DFT results

ZrSi3O8 (Cmmm), (100) surface, 9.1 Å film by PBE -> electron affinity 4.8 eV
KAgIn2Se2 (P-3m1), (11-20) surface plane, 8.1 Å thick layer by PBE -> electron affinity 3.4 eV
SnGePI (Pmn2_1), 2D sheet, layer number N = 1 by rev-vdW-DF2 -> electron affinity 4.3 eV
TiO2 (Pnma), (010) surface, 7.5 Å film by HSE06 -> electron affinity 3.9 eV; vs expt.: TiO2 (phase not stated): electron affinity 4.1 eV (from conduction band minimum versus vacuum)
HfTiO4 (P21), (001) surface, 10.1 Å film by PBE -> electron affinity 1.8 eV
scheelite-type CaMoO4 (I4_1/a), (001) surface plane, 11.3 Å thick layer by PBEsol -> electron affinity 4.1 eV
PbS, sheet by PBE -> electron affinity 2.8 eV
CrSiTe3 (R-3), 2D sheet, layer number N = 1 by LDA -> electron affinity 4.7 eV
InAlAsP (P3m1), (11-20) surface, 6.2 Å film by HSE06@PBE -> electron affinity 4.1 eV
Ga4PAsSb2 (Cm), (010) surface plane, 8.3 Å thick layer by HSE06@PBE -> electron affinity 3.8 eV
GaTe, 2D sheet by HSE06@PBE -> electron affinity 3.6 eV
Cd2Zn2SeTe3 (R3m), (11-20) surface plane, 11.1 Å thick layer by r2SCAN+D3(BJ) -> electron affinity 3.9 eV
InGaSe2 (R3m), 2D sheet, layer number N = 1 by LDA (remark: doubtful) -> electron affinity 4.5 eV
GeSiO4 (Cmmm), (010) surface plane, 12.3 Å thick layer by PBEsol+D3 -> electron affinity 5.5 eV
HfSnPt2S8, sheet by HSE06 -> electron affinity 5.0 eV
chalcopyrite MgSiN2, (110) surface plane, 6.5 Å thick layer by PBE -> electron affinity 2.9 eV
In2PSb (R3m), (11-20) surface plane, 4.4 Å thick layer by PBEsol -> electron affinity 3.6 eV
Mg2H2O3 (P-3m1), sheet, 2 layers by r2SCAN -> electron affinity 0.5 eV
wurtzite ZnO (P63mc), (10-10) surface, 8.4 Å film by LDA+U -> electron affinity 5.1 eV; vs expt.: electron affinity 4.6 eV ((10-10) face)
Ga3AlAs4 (P3m1), (11-20) surface plane, 4.1 Å thick layer by PBE -> electron affinity 3.7 eV
MgZnSSe (P3m1), (11-20) surface plane, 8.1 Å thick layer by PBE -> electron affinity 3.6 eV
HfZrO4 (Pmmn), (100) surface plane, 3.6 Å thick layer by PBE -> electron affinity 2.5 eV
ZnSiN2 (R3m), (11-20) surface plane, 9.2 Å thick layer by PBE -> electron affinity 4.3 eV
CdZnSe2 (P3m1), (11-20) surface, 6.2 Å film by PBEsol -> electron affinity 3.9 eV